As measured, CsI (Pm-3m) has a volume of 47.62 Å³/atom (diffraction). With PET-MAD-S 1.6 (machine-learned potential), we obtain for cesium iodide (Fm3̄m) a volume of 58.6 Å³ per atom. Calculations on BaSrHf₂O₆ (I4̄2m) with LDA yield a calculated band gap of 3.73 eV. With PBEsol, we obtain for ZrMnAu (C2/m) (under biaxial strain of -3% in the (010) plane, other dimensions fixed) a density of states within about 0.2 eV of the Fermi level of 0.879 states/eV per atom, a spin polarisation near the Fermi level of -1.55 %, a largest spin moment on one atom of 2.879 μB and a mean in-plane stress, positive in tension of -10.28 GPa. With PBEsol, we obtain for SiAl₂ (P6₂22) a formation energy of 0.11 eV per atom. With PBEsol, we obtain for LiRhAl₂ (Fm3̄m) a formation energy of -0.70 eV per atom. Calculations on Bi2FeAlO6 (R3) with SevenNet-0 (machine-learned potential) (remark: not the ground state; without LO-TO splitting) yield a highest zone-center phonon of 601 cm⁻¹. Calculations on Ba₂AgSb (Fm3̄m) with AM05 (remark: doubtful: the k-points may have missed a band edge, or a crossing of bands) yield a calculated smallest direct gap of 0.548 eV. Calculations on MgSc₂SiO₆ (P6̄m2) with vdW-DF-C09 yield a hole mass (harmonic mean over directions) of 1.642 m_e. Calculations on IrCo₂Al (P4/mmm) with PW91 yield a density of states within about 0.2 eV of the Fermi level of 1.180 states/eV per atom, a mean Fermi velocity of 2.612 10⁵ m/s, a spin polarisation near the Fermi level of 4.52 % and a largest spin moment on one atom of 0.300 μB. Calculations on β-germanium nitride (P6₃/m) (ε_[11̄00] = +0.75%, uniaxial) with PET-OMAD-S (machine-learned potential) yield a volume of 12.4 Å³ per atom. As measured, CaMg2As2 (P-3m1) has a volume of 23.26 Å³/atom (diffraction). With RPBE, we obtain for CaMg₂As₂ (P3̄m1) a volume of 24.8 Å³ per atom. With PBE, we obtain for LiAgNi₂O₄ (P2/m) a magnetic moment of 0.18 μB per atom.